La4PoTe5 (Pmc21); HSE; calculated min. direct gap 0.54 eV; calculated band gap with SOC 0.24 eV
Co₃Sr₄O₁₀ (P2₁/c); HSE; calculated min. direct gap 2.50 eV
AlGaS₃ (P3̄m1); HSE; calculated min. direct gap 2.87 eV; calculated band gap with SOC 2.80 eV
OsSiS (Pmn2₁); HSE; calculated min. direct gap 1.61 eV; calculated band gap with SOC 0.83 eV
AlLiC (P6₃mc); r²SCAN; calculated min. direct gap 3.45 eV
CrB₆O₁₂ (R3̄); HSE; calculated min. direct gap 2.18 eV
Be4Se3S (I-42m); HSE; calculated min. direct gap 3.56 eV; calculated band gap with SOC 3.33 eV; mass density 3.88 g/cm³; formation energy ΔEcp relative to the most competing phases 9 meV atom⁻¹
V₃Ca₃SrBaO₁₃ (P3̄); r2SCAN+U; calculated min. direct gap 2.11 eV
NbTaK₂O₆ (P4mm); HSE; calculated min. direct gap 3.84 eV; calculated band gap with SOC 2.96 eV; mass density 5.81 g/cm³; formation energy ΔEcp relative to the most competing phases 4 meV atom⁻¹; vs observed: KTa0.5Nb0.5O3 (alloy): band gap = 3.6 eV
HfCa₆O₈ (Fmmm); HSE; calculated min. direct gap 5.46 eV; mass density 4.29 g/cm³; formation energy ΔEcp relative to the most competing phases 38 meV atom⁻¹
InLaTeO₆ (P3̄1c); HSE; calculated min. direct gap 4.82 eV; calculated band gap with SOC 4.77 eV
CuLiO₂ (C2/m); r2SCAN+U+rVV10; calculated min. direct gap 1.30 eV
Al₃GaO₆ (Ia3̄); r²SCAN; calculated min. direct gap 5.25 eV; vs observed: Al3GaO6 (alloy, R-3c): band gap = 7.88 eV (film, XPS energy-loss onset)
CrDy₂O₆ (C2/c); HSE (remark: 4f levels left out); calculated min. direct gap 3.05 eV
Cs2Ga2TeSe3 (P1); HSE; calculated min. direct gap 3.30 eV; calculated band gap with SOC 2.93 eV
Mg₃TeSe₂ (Cmcm); HSE; calculated min. direct gap 2.66 eV; calculated band gap with SOC 2.45 eV
WMgN₂ (P3₁); HSE; calculated min. direct gap 2.03 eV
Ac₃KGeTe₃ (P2₁/m); HSE; calculated min. direct gap 0.46 eV; calculated band gap with SOC 0.36 eV
Ta₂SbO₆F₃ (I222); HSE; calculated min. direct gap 5.34 eV
Cd₂PmF₇ (P6₃/mmc); HSE (remark: 4f levels left out); calculated min. direct gap 6.28 eV; calculated band gap with SOC 5.80 eV
SiB₂O₅ (Pna2₁); HSE; calculated min. direct gap 8.30 eV
Mg₅CaO₆ (C2/m); HSE; calculated min. direct gap 6.17 eV; mass density 3.54 g/cm³; formation energy ΔEcp relative to the most competing phases 66 meV atom⁻¹
huanzalaite (WMgO₄); HSE; calculated min. direct gap 4.94 eV; vs observed: band gap = 4.06 eV (wolframite, monoclinic)
Y₄PoTe₅ (Fdd2); HSE; calculated min. direct gap 1.08 eV; calculated band gap with SOC 0.62 eV